DFT results

Q: What does GGA-PBEsol give for a thin (110)-oriented layer of In2 Mg1 Sc3 (about 8 Å thick, with Al for the outermost In)?
A: The density of states within about 0.2 eV of the Fermi energy is 1.282 states/eV per atom.

Q: What does HSE give for F substituting for O in Sc3ZnO in Pm-3m (1 in 7)?
A: The density of states within about 0.4 eV of the Fermi energy is 0.379 states/eV per atom.

Q: What does GGA-PBEsol give for the (010) face of orthorhombic La2 Ni1 Sn4 in Amm2 (9.0 Å film)?
A: The theoretical Eg is 0.0 eV.

Q: What does HSE12s give for monoclinic Ag3 Al5 in P2/m?
A: The density of states within about 0.4 eV of the Fermi energy is 0.261 states/eV per atom.

Q: What does B3LYP give for a neutral Se monovacancy (next to 2 Cd and 2 Zn) in orthorhombic ordered Cd0.75Zn0.25Se in Amm2 (32-atom cell)?
A: The theoretical widest band gap in the vicinity of the Fermi level is 1.915 eV and the theoretical HOMO-LUMO gap is 1.915 eV.

Q: What does TM give for the (110) face of tetragonal As1 La1 Pt1 in I4_1md (7.4 Å film)?
A: The electron affinity (EA) is 3.5 eV.

Q: What does HSE03 give for monoclinic Ag3 F7 Mn1 in Cm?
A: The net magnetic moment μ is 0.3 μ_B/atom.

Q: What does SevenNet-l3i5 (machine-learned potential) give for a Cd dopant on a Zn site in monoclinic Ca1 Rh1 Zn1 in C2/m (1 in 12)?
A: The substitution energy E_sub is 0.4 eV.

Q: What does GGA-PBEsol give for a Ga dopant on an Al site (4-fold site) in rhombohedral Al4 Pd1 Si1 in R-3m (1 in 16) (remark: doubtful)?
A: The density of states within about 0.4 eV of the Fermi energy is 0.341 states/eV per atom.

Task: estimate the r²SCAN result for the (11-20) surface of WMo3Ru4 in P-6m2 (6.9 Å film).
Answer: γ_surf 2.9 J/m^2

Task: estimate the HSE result for an Au dopant on a Zn site in cubic Cu7 Zn1 in Fm-3m (1 in 4).
Answer: density of states within about 0.4 eV of the Fermi energy 0.218 states/eV per atom

Task: estimate the r²SCAN result for the (010) face of orthorhombic Bi1 Br1 Mn1 Se2 in Pnma (8.0 Å film) (remark: not the ground state).
Answer: electron affinity (EA) 4.0 eV

Task: estimate the GFN1-xTB (tight binding) result for trigonal Mo2 S8 Ti1 W1 in P3m1 (remark: doubtful: it relaxed to a cell whose proportions differ from the given one's by over 8%).
Answer: density of states within about 0.4 eV of the Fermi energy 0.280 states/eV per atom

Q: What does r2SCAN+SOC give for the (010) surface of Ir5Pt in Cmmm (11.6 Å film)?
A: The vacuum work function is 5.6 eV.

Task: estimate the PET-OMAD-S (machine-learned potential) result for the (11-20) face of hexagonal Ag1 Ba1 Bi1 in P6_3/mmc (4.9 Å film).
Answer: γ_surf 0.6 J/m^2

Task: estimate the LDA result for Pd5S in P-1.
Answer: density of states within about 0.4 eV of the Fermi energy 0.921 states/eV per atom

Task: estimate the GGA-PBEsol result for orthorhombic Fe1 Mn3 Ni9 Pd2 in Imm2.
Answer: net magnetic moment μ 1.2 μ_B/atom

Q: What does LDA give for a sheet of NbMoS4 in Pmmn (1 layer) (remark: doubtful: it includes the strain energy of another functional's geometry)?
A: The E_f is -1.1 eV per atom.

Q: What does GGA-PBEsol give for the (010) face of orthorhombic Au2 Ba1 Se4 V1 in I222 (7.8 Å film)?
A: The density of states within about 0.2 eV of the Fermi energy is 0.388 states/eV per atom, the spin polarization P close to the Fermi level is 99.96 % and the maximum spin magnetic moment on a single atom is 1.047 μB.

Task: estimate the vdW-DF2 result for orthorhombic Al1 Ni1 Pt1 in Pnma.
Answer: density of states within about 0.4 eV of the Fermi energy 0.546 states/eV per atom

Task: estimate the GGA-PBEsol result for ErAu2In in Fm-3m.
Answer: a 6.887 angstrom, mass density 13.75 g/cm^3, mean nearest-neighbour distance 2.982 angstrom and shortest interatomic distance d_min 2.982 angstrom
Experiment gives it a = 6.864 Å (diffraction).

Task: estimate the GGA-PBEsol result for the (100) surface of Ca2CdBi2 in Cmc21 (7.1 Å film).
Answer: γ_surf 0.8 J/m^2

Q: What does LDA give for Cl substituting for Se (next to 3 Ti) in TiSn2S2Se4 in P-3m1 (1 in 16) (remark: doubtful)?
A: The net spin magnetic moment per cell is 0.334 μB and the maximum spin magnetic moment on a single atom is 0.087 μB.

Q: What does GGA-PBEsol give for tetragonal C1 N4 Ti5 in I4/mmm?
A: The density of states within about 0.2 eV of the Fermi energy is 0.371 states/eV per atom.

Q: What does MACE-MPA-0 (machine-learned potential) give for the (001) face of tetragonal Hf2 O6 Ti1 in P4_2/mnm (14.0 Å film)?
A: The γ_surf is 2.0 J/m^2.

Q: What does r²SCAN give for rhombohedral Al4 Co1 Cu2 in R-3m?
A: The net magnetic moment μ is 0.1 μ_B/atom.

Task: estimate the r2SCAN+rVV10 result for orthorhombic F8 Mo1 O8 W3 in Imm2.
Answer: mixing enthalpy with respect to Cmcm WO2F2 and Cmcm MoO2F2 3.510 meV atom⁻¹

Q: What does HSE03 give for the (001) face of pseudobrookite-type Sc2TiO5 (20.0 Å film)?
A: The electron affinity (EA) is 3.5 eV.

Task: estimate the r2SCAN+rVV10 result for the (100) surface of NiCu2Al in I-4m2 (7.2 Å film).
Answer: γ_surf 2.2 J/m^2

Task: estimate the PBEsol+SOC result for orthorhombic Mo2 Re1 Se8 Ta1 in Pmm2.
Answer: density of states within about 0.4 eV of the Fermi energy 0.422 states/eV per atom

Task: estimate the r2SCAN+rVV10 result for the (100) surface of KLiCrO4 in I-4 (5.5 Å film).
Answer: electron affinity (EA) 2.5 eV

Q: What does r²SCAN give for trigonal Al1 In5 N3 P3 in P3m1?
A: The a is 3.795 angstrom and the unit-cell parameter c is 18.69 angstrom.